Calculated properties

We ran PBEsol on Se substituting for Cl in Mg2PCl in R3m (under +1.2% of biaxial strain in the (0001) plane (on the ordered crystal's own axes), 1 in 7) (remark: doubtful: it includes the strain energy of another functional's geometry) and found that its substitution energy is 0.77 eV. When a (110)-oriented film of InSb (indium antimonide) (about 9 Å thick) is calculated with PBEsol, the ionization energy is 4.63 eV. We ran PBEsol on the (001) surface plane of RbF (rubidium fluoride) in Fm-3m (8.2 Å film) and found that its ionization energy is 5.45 eV. When a neutral Sn vacancy in Mg2SnGeO6 in R3 (40-atom cell, from the pure elements) is calculated with MACE-MPA-0 (machine-learned potential), the formation energy is 10.16 eV. We ran PW91 on the (001) surface of Ni2Cu3 in C2/m (15.9 Å film) and found that its net magnetic moment is 0.07 μB/atom. We ran PET-OMAD-S (machine-learned potential) on a neutral Pd vacancy in Pd (palladium) (27-atom cell, from the pure elements) and found that its formation energy is 1.47 eV. As measured, Pd (Fm-3m) has a vacancy formation energy of 1.85 eV (by positron annihilation). We ran PBE on wurtzite cadmium telluride (10-10) (7.9 Å film) (remark: doubtful: it includes the strain energy of another functional's geometry) and found that its surface energy is 0.24 J/m2. We ran LDA on the (311) surface plane of Cu (copper) (17.0 Å film) and found that its mean distance to the nearest neighbour is 2.454 Å, its distance between the film's outermost nuclei is 15.76 Å and its shortest distance between two atoms is 2.411 Å. We ran PBEsol on YSb (yttrium antimonide) in Immm and found that its lattice constant a is 4.326 Å, its lattice constant b is 4.328 Å, its lattice constant c is 6.118 Å, its density is 6.108 g/cm³, its mean distance to the nearest neighbour is 3.059 Å and its mean distance from Sb to its 6 nearest neighbours is 3.059 Å. Experimentally, YSb (Fm-3m) has a density of 5.97 g/cm³ (298 K). We ran PBEsol on β-platinum(II) iodide (110) (10.3 Å film) and found that its electron affinity is 4.75 eV. When LaPd5 in P6/mmm is calculated with PBE, the density of states within about 0.4 eV of the Fermi level is 0.744 states/eV per atom. We ran LDA on a Zn-on-In substitution (3-fold site) in GaInO3 in R3 (25% Zn) and found that its net spin moment of the cell is 1 μB and its largest spin moment on one atom is 0.157 μB. When Li3NbTeS3 in R3m is calculated with PBEsol, the bulk modulus is 11 GPa. We ran PW91 on a neutral O monovacancy (site 3 of 3) in CaV2O6 (calcium metavanadate) in C2/m (27-atom cell) and found that its net spin moment of the cell is 2 μB and its largest spin moment on one atom is 1.715 μB. When a neutral Cd monovacancy in ordered Cd0.5Zn0.5Te in R3m (28-atom cell, from the pure elements) is calculated with r²SCAN+D3(BJ) (remark: doubtful: it includes the strain energy of another functional's geometry), the formation energy is 2.72 eV. When ordered InAs0.2Sb0.8 in R3m is calculated with MACE-MPA-0 (machine-learned potential), the formation energy is -0.13 eV/atom.